{"formula": "zinc-blende magnesium selenide", "sg": "F-43m", "case": "+2.4% biaxial strain in the (111) plane, other dimensions held", "xc": "DFT-r2SCAN", "static dielectric constant κ": 7.0}
{"formula": "In5Al3P8", "sg": "R3m", "xc": "DFT-PBEsol", "remark": "doubtful", "static dielectric constant κ": 12.5}
{"formula": "hexagonal lithium peroxide", "sg": "P63/mmc", "xc": "r2SCAN+D3(BJ)-ATM", "static dielectric constant κ": 8.3}
{"formula": "Cs2ThPbS4", "sg": "P2/m", "xc": "DFT-PBEsol", "static dielectric constant κ": 17.2}
{"formula": "In2TeS5", "sg": "P1", "xc": "DFT-r2SCAN", "static dielectric constant κ": 16.3}
{"formula": "InNbO4 (indium niobate)", "sg": "Pnc2", "case": "-2.4% biaxial strain in the (001) plane", "xc": "DFT-PBEsol", "static dielectric constant κ": 19.2}
{"formula": "Na2TlGaSe6", "sg": "Cm", "xc": "DFT-PBEsol", "remark": "doubtful", "static dielectric constant κ": 52.0}
{"formula": "MgZn5TeSSe4", "sg": "Cm", "xc": "DFT-r2SCAN", "static dielectric constant κ": 9.2}
{"formula": "LiBiTi2O6", "sg": "P4mm", "xc": "DFT-PBEsol", "static dielectric constant κ": 47.3}
{"formula": "CdSiP2", "sg": "I-42d", "xc": "r2SCAN+D3(BJ)-ATM", "static dielectric constant κ": 12.0}
{"formula": "ScSi2TaO8", "sg": "I-4m2", "xc": "DFT-PBEsol", "static dielectric constant κ": 13.7}
{"formula": "Y2S3", "sg": "Fddd", "xc": "DFT-r2SCAN", "static dielectric constant κ": 14.1}
{"formula": "CaY2O4", "sg": "Fd-3m", "xc": "DFT-PBEsol", "static dielectric constant κ": 13.5}
{"formula": "CsAuTe", "sg": "Cmcm", "xc": "PBEsol+D3(BJ)", "static dielectric constant κ": 7.9}
{"formula": "CaMg5Se6", "sg": "C2/m", "case": "-1% biaxial strain in the (100) plane", "xc": "DFT-PBEsol", "static dielectric constant κ": 16.7}
{"formula": "Sc2S3 (scandium sesquisulfide)", "sg": "R-3c", "case": "-0.8% biaxial strain in the (11-20) plane", "xc": "DFT-PBEsol", "static dielectric constant κ": 22.5}
{"formula": "KGaH2", "sg": "Cmcm", "xc": "DFT-PBEsol", "remark": "doubtful", "static dielectric constant κ": 9.9}
{"formula": "InAlP2", "sg": "I-42d", "xc": "DFT-r2SCAN", "static dielectric constant κ": 11.0}
{"formula": "SrCa4CdSe6", "sg": "C2/m", "case": "-1.2% biaxial strain in the (010) plane", "xc": "DFT-r2SCAN", "static dielectric constant κ": 15.3}
{"formula": "Ca2ThS4", "sg": "Cmmm", "xc": "DFT-PBEsol", "static dielectric constant κ": 11.9}
{"formula": "cubic spinel zinc gallate", "case": "-1.5% uniaxial strain along [111], other dimensions held", "xc": "DFT-PBEsol", "static dielectric constant κ": 10.8, "experiment": "unstrained ZnGa2O4 (Fd-3m): static permittivity 10.5 (microwave Hakki-Coleman resonator)"}
{"formula": "InGa3Al2P6", "sg": "Pmm2", "xc": "DFT-PBEsol", "remark": "doubtful", "static dielectric constant κ": 12.3}
{"formula": "BeZnCd4S6", "sg": "Cm", "xc": "DFT-PBEsol", "static dielectric constant κ": 9.4}
{"formula": "MgHg2BeZn2S6", "sg": "Cm", "xc": "DFT-r2SCAN", "static dielectric constant κ": 10.9}
{"formula": "BaMgAsBr", "sg": "P4/nmm", "xc": "DFT-PBEsol", "static dielectric constant κ": 17.3}
{"formula": "NaMg2AlTe4", "sg": "I-42m", "case": "at 1.5 GPa", "xc": "DFT-r2SCAN", "remark": "doubtful: it relaxed to a cell whose proportions differ from the given one's by over 8%", "static dielectric constant κ": 7.2}
{"formula": "BaCaPtO3", "sg": "C2/m", "xc": "DFT-PBEsol", "remark": "doubtful", "static dielectric constant κ": 18.5}
{"formula": "ScInWO6", "sg": "P-31c", "xc": "DFT-PBEsol", "static dielectric constant κ": 26.4}
{"formula": "Zr3Pd4Bi2As2", "sg": "I-42m", "xc": "DFT-PBEsol", "remark": "doubtful", "static dielectric constant κ": 24.7}
{"formula": "Mg2ZnCdO4", "sg": "I-4", "xc": "DFT-PBEsol", "static dielectric constant κ": 8.0}
{"formula": "K2FCl", "sg": "R-3m", "xc": "DFT-PBEsol", "static dielectric constant κ": 6.1}
{"formula": "In2TiF6", "sg": "C2/m", "xc": "DFT-PBEsol", "static dielectric constant κ": 27.7}